Calculated properties

According to hybrid DFT (HSE06), Ba2MnTeO6 [Fm-3m] has a calculated least direct gap of 2.55 eV, a density of 6.63 g/cm³ and an energy above competing phases of -42 meV/atom.
At the hybrid DFT (HSE06) level, MgZnO2 [P3m1] shows a calculated band gap of 3.5 eV. As measured, MgZnO2 (alloy, P63mc) has a band gap of 4.5 eV (film).
According to DFT (r2SCAN), Li6RhIn [R3m] (no spin) has a density of 3.36 g/cm³ and a states at Fermi level of 0.428 per eV per atom.
According to G0W0 from r²SCAN, wollastonite (CaSiO3) [P-1] has a calculated excess of the least direct gap over the band gap by G0W0, before the exciton of 0.18 eV.
At the DFT (r2SCAN) level, Mg2ZnO3 [Immm, No. 71] shows a volume of 9 Å³/atom.
At the G0W0 from r²SCAN (with r²SCAN's spin-orbit coupling added) level, ordered ZnTe0.2Se0.8 [R3m, No. 160] shows a calculated least direct gap by G0W0 with spin-orbit coupling of 1.52 eV and a calculated excess of the least direct gap over the band gap by G0W0 with spin-orbit coupling of 0.00 eV.
At the DFT (r2SCAN) level, CdAlAsSe [Pmn21, No. 31] shows a shear modulus of 27 GPa and a Young's modulus of 70 GPa.
According to derived from diffusion Monte Carlo on cohesion (with LDA's fixed nodes) and from the RPA on formation and cohesion (on r²SCAN's orbitals), BaAl2Te2Se2 [Cccm] has a shortfall of the RPA's cohesive energy of 0.24 eV per atom.
According to DFT (r2SCAN), CePd2Sn3 [Pbcm, No. 57] has a formation energy of -0.7 eV/atom.
According to r²SCAN+U, scheelite-type terbium chromate(V) has a shear modulus of 63 GPa and a Young's modulus of 167 GPa.
At the DFT (r2SCAN) level, CdCr2Te4 [Fd-3m, No. 227] shows a bulk modulus of 54 GPa.
At the r²SCAN+rVV10 level, La2Si3O9 [P63/m] shows a net magnetic moment of 0.0 μB/atom.
According to DFT (r2SCAN), Na5AgO4F2 [C2/m, No. 12] (without spin polarization) has a calculated band gap of 0.0 eV.
At the r²SCAN+rVV10 level, the (11-20) In2BiSe surface [P-3m1, No. 164] shows a surface energy of 0.4 J/m2.
According to hybrid DFT (HSE06), Cd2ZnTe3 [Cc, No. 9] has a calculated least direct gap of 1.76 eV.
According to an optimally tuned hybrid (PBE-based), orthorhombic magnesium silicon nitride has a calculated excess of the least direct gap over the band gap, by the optimally tuned hybrid of 0.46 eV, a tuned share of exact exchange at short range of 28.7 % and a spread of the Wannier function that it's tuned on of 1.31 Å².
At the hybrid DFT (HSE06) level, MgMoN2 [P63/mmc] shows a volume of 10 Å³/atom. Experimentally, it has a volume of 9.68 Å³/atom (298 K, diffraction).
According to DFT (r2SCAN), the (211) surface of Ti2TaGe2 [P4/mbm] has a surface energy of 1.9 J/m2.
At the DFT (r2SCAN) level, TiTa2B2 [P4/mbm, No. 127] shows a mean linear thermal expansion at 300 K in the full quasi-harmonic approximation by r2SCAN of 5.7 10⁻⁶/K and a share of the positive part of the expansion at 300 K that modes with a negative Grüneisen parameter cancel, by r2SCAN of 0.00 %.
At the DFT (r2SCAN) level, tungsten hemicarbide [Pbcn, No. 60] shows a shear modulus of 176 GPa and a Young's modulus of 453 GPa. As measured, W2C (β) has a Young's modulus of 420 GPa.
At the DFT (r2SCAN) level, the (100) Fe5AlSi4 surface [P212121, No. 19] shows a surface energy of 2.0 J/m2.
According to DFT (PBEsol), the (11-20) HfZr2Rh3 surface [P-3m1, No. 164] has a surface energy of 1.6 J/m2.
According to r²SCAN+U, wolframite-type manganese(II) molybdate has a gain of a spin spiral over the lowest collinear order of 0.0 meV per magnetic atom, a share of a twist's cost that competing couplings take away of 60 %, an angle from collinear of the spiral's nearest spins that turn of 0.00 ° and a twist of the spin spiral of 0 ° per nm.
According to hybrid DFT (HSE06), In3GaO6 [R-3] has a calculated least direct gap of 3.12 eV, a density of 6.97 g/cm³ and an energy above competing phases of 26 meV/atom.
According to PBEsol+DMFT at 600 K with a fixed double counting, κ-Zr9Mo4O3 has a magnetic ions' share of the states at the poorer edge of the gap by DMFT, taken as 0 if there is no gap or a wide band sets it of 0.00 %.
At the hybrid DFT (HSE06) level, K2Si4O9 [P63/m] shows a calculated band gap of 6.6 eV.
At the hybrid DFT (HSE06) level, Mg3Si2O5(OH)4 [P31m] shows a calculated band gap of 6.3 eV.
According to PBEsol+DMFT at 600 K, paramagnetic, Ti4NbN4 [I4/m] has a mass enhancement by DMFT of 1.17, an electronic heat capacity coefficient γ by DMFT, per formula unit of 12.6 mJ/(mol K²), an instantaneous local moment by DMFT of 1.671 μB, a lasting local moment by DMFT of 0.13 μB and a paramagnet's gap by DMFT of 0.0 eV.
At the r²SCAN+rVV10 level, V2O3(SO4)2 [C2/c] shows a density of 3.17 g/cm³, an energy above competing phases of -48 meV/atom and a cohesive energy of 5.05 eV/atom.
At the DFT (r2SCAN) level, ErPt3Ga2 [P63/mmc, No. 194] shows a shear modulus of 62 GPa and a Young's modulus of 165 GPa.
At the DFT (r2SCAN) level, Ca3Pd7C2 [R-3m, No. 166] shows a net magnetic moment of 0.0 μB/atom.
According to DFT (r2SCAN), Ti5Fe3 [Immm] has a bulk modulus of 90 GPa.